Simulation summary

compound, symmetry, system, experimental value, method, calculated VBM–CBM gap [eV]
SnSSe, -, "sheet, +0.8% biaxial strain in its plane", -, GGA-PBE, 0.98
Sc2InGaO6, "R3, no. 146", +1.5% uniaxial strain along [1-100], -, r²SCAN, 3.91
SiGe, "C2/m, no. 12", -, "Si0.5Ge0.5 (alloy, amorphous): optical gap 1.43 eV (film, hydrogenated a-Si,Ge:H, about 50 at.% Ge, magnetron sputtered, Tauc plot)", PBE0@PBE, 1.61
Cu2InGaTe4, "I-4, no. 82", -, "Cu2InGaTe4 (alloy, I-42d): band gap 1.27 eV (film, optical absorption)", PBE0, 1.74
CdSnGe2O7, "C2, no. 5", -, -, GW (G0W0@PBE), 3.72
Mo3ReS8, "P-6m2, no. 187", -3.6% biaxial strain in the (0001) plane, -, r2SCAN+D3(BJ), 0.00
PbSiGe2, "P-4m2, no. 115", +1.2% uniaxial strain along [100], -, r²SCAN, 0.00
W4S5Se3, P3m1, -3% biaxial strain in the (0001) plane, -, LDA, 0.47
Ti3AlC2, "P63/mmc, no. 194", +1% uniaxial strain along [11-20], "unstrained Ti3AlC2 (MAX phase, P63/mmc): band gap 0 eV (a metal, no gap)", LDA, 0.00
Ca2CoAg, "P4/mmm, no. 123", -, -, LDA, 0.00
HfO2, "P42/nmc, no. 137", -, "HfO2 (monoclinic, P21/c): band gap 5.8 eV", r²SCAN, 4.78
zinc-blende GaP, -, -, "band gap 2.26 eV (zinc blende, indirect)", HSE06@PBE, 2.30
sellaite (MgF2), -, -, band gap 12.4 eV (reflectance), PBE+D3(BJ), 7.11
KLiNb2Se4, "P-3m1, no. 164", -, -, HSE06@PBE, 1.03
PbZn5SeTe5, "P3m1, no. 156", on the lattice of CdZn5SeTe5, -, HSE06@PBE, 1.00
HfMoCN, Pm, -, -, GGA-PBE, 0.00
NbMoCSi, "R3m, no. 160", -1.2% biaxial strain in the (11-20) plane, -, LDA, 0.00
SrTiO3, "Pm-3m, no. 221", on the lattice of SrFeO3, "unstrained SrTiO3 (Pm-3m): band gap 3.2 eV (powder, photoelectrochemical photocurrent spectrum)", r²SCAN, 2.37
κ-Ga2O3, Pna21, -, band gap 4.9 eV (κ), HSE, 4.28
AuSbW2O8, "P2, no. 3", -, -, r²SCAN, 1.37
TaMo3S5Te3, Pm, +0.8% uniaxial strain along [100], -, r2SCAN+D3(BJ), 0.00
PdCo5, "P-6m2, no. 187", -, -, revPBE, 0.00
GaAl2N3, "C222, no. 21", at 2.5 GPa, "GaAl2N3 (alloy, P63mc): band gap 4.87 eV (film, optical transmittance and reflectance)", r²SCAN, 3.91
AlGa3PAs3, "Pm, no. 6", -, -, HSE06@PBE, 1.65